Computed values

Compound	Symmetry	Case	Functional	Remark	Electron affinity (EA) [eV]	lab value
(11-20)-oriented 9R-ZnS surface	R3m	film 3.8 angstroms in thickness	RPBE+U	-	3.04	ZnS (zincblende, F-43m): electron affinity = 3.9 eV
ZrTiO4	-	(001) film, about 8 Å thick ({001} on the underlying tetragonal axes), with Se for the outermost O	HSE06	-	4.80	-
Hf4ZrSe10	C2/m	sheet, 2 layers	PBE+D3(BJ)	-	5.08	-
(10-10)-oriented ZrSiC2 surface	P63mc	film 14.3 angstroms in thickness	PBEsol	-	3.00	-
hexagonal diamond Sn	P63/mmc	(0001) surface, 3.9 Å film, hydrogen-capped	PBE	-	4.46	-
P-AuBr	-	ultrathin sheet, 2-layer-thick film	vdW-DF-cx	-	3.81	-
zinc-blende CdS	F-43m	(110) surface, 12.4 Å film	LDA	-	4.84	CdS (P63mc): electron affinity = 4.5 eV (n-type)
BiSb5Se2Te7	Cm	ultrathin sheet, 1 layer thick	rev-vdW-DF2	doubtful	4.72	-
orthorhombic SnSe	Pnma	ultrathin sheet, 2-layer-thick film	rVV10	-	3.73	SnSe (orthorhombic (GeS-type, Pnma)): electron affinity = 4.03 eV ((100) face, photoemission plus optical absorption)
(11-20)-oriented MgZnSe2 surface	R3m	film 10.2 angstroms in thickness	HSE06	-	3.30	-
PbSnSeTe	R3m	(11-20) surface, 8.8 Å film	PBEsol	-	3.90	-
Pb5S3SeTe	R3m	(11-20) surface, 8.6 Å film	r2SCAN	-	3.36	-
(111)-oriented vacancy-ordered double perovskite Cs2PbCl6 surface	Fm-3m	film 18.8 angstroms in thickness	PBE	-	5.46	-
(11-20)-oriented LiCoO2 surface	P63mc	film 7.1 angstroms in thickness	revTPSS	-	4.40	-
Sn2S3Se	Pm	sheet, 4 layers	HSE06	-	5.35	-
(11-20)-oriented Al4PAs2Sb surface	P3m1	film 6.1 angstroms in thickness	r2SCAN	-	4.42	-